Calculated properties

According to r²SCAN, Sr2CuGa7 (P-4m2, #115) has an interband ε2 (0.5 eV) of 54, an interband ε2 (0.75 eV) of 35, an interband ε2 (1 eV) of 22, an interband ε2 (1.25 eV) of 18, an interband ε2 (1.5 eV) of 18 and an interband ε2 (2 eV) of 26. At the r²SCAN level, RbK3(SO4)2 (P-3m1, #164) shows an electrons per atom (filled shells, O 2p) of 5.0 and a band centre from the valence band top (filled shells, O 2p) of -2.41 eV. According to r2SCAN+U, Ba6Co11Ga2O26 (P-3m1, #164) has a mean electron effective mass of 9.00 electron masses. According to r2SCAN+rVV10, ZrSnS4 (C2/m, #12) has a field gradient Vzz (Zr) of 4.66 ×10²¹ V/m², a field gradient's asymmetry (Zr) of 0.28, a quadrupole coupling size (Zr) of 19.9 MHz, a highest NQR line (Zr) of 5.87 MHz, a field gradient Vzz (Sn) of 5.06 ×10²¹ V/m² and a field gradient's asymmetry (Sn) of 0.15. According to r2SCAN+U, MnCr(PO4)2 (P1, #1) has a distance to the next valence band of its spin of 0.06 eV. According to r²SCAN, EuZn5 (P6/mmm, #191) has a volume of 17.5 Å³ per atom. As measured, it has a volume of 18.40 Å³/atom (diffraction). According to r²SCAN, La2AlSi (Pmc21, #26) has a resistivity times mean free path along worst axis of 91.4 ×10⁻¹⁶ Ω m². At the r2SCAN shifted to the HSE06 gap level, davidlloydite (Zn3(AsO4)2·4H2O) shows a refractive index at long wavelengths of 1.67, an electronic permittivity of 2.78, a refractive index at 589 nm of 1.68, a birefringence at long wavelengths of 0.037, a birefringence at 589 nm of 0.037 and a Abbe number of 54. At the r²SCAN level, Er2Ti3Si4 (P41212, #92) (remark: metallic, and in good metals electrons carry most of the heat) shows a bulk over shear modulus of 1.40, a longitudinal sound speed of 6.19 km/s, a transverse sound speed of 3.74 km/s, a mean sound speed of 4.14 km/s, a Debye temperature of 474 K and a minimum lattice thermal conductivity of 1.1 W/(m K). At the r2SCAN+rVV10 level, BaPd3Bi (Imma, #74) shows a field gradient Vzz (Ba) of 3.29 ×10²¹ V/m², a field gradient's asymmetry (Ba) of 0.77, a quadrupole coupling size (Ba) of 18.8 MHz, a highest NQR line (Ba) of 10.3 MHz, a field gradient Vzz (Bi) of 27.4 ×10²¹ V/m² and a field gradient's asymmetry (Bi) of 0.24. According to r²SCAN, Fr2NaCdF6 (Fm-3m, #225) has a Curie temperature of 70 K, a mean field temperature of 371 K, a Curie Weiss temperature of 368 K and a magnon bandwidth of 2020 meV. At the r²SCAN level, CaCo2GeP (I4mm, #107) shows a field gradient Vzz (P) of 4.76 ×10²¹ V/m² and a field gradient's asymmetry (P) of 0.06.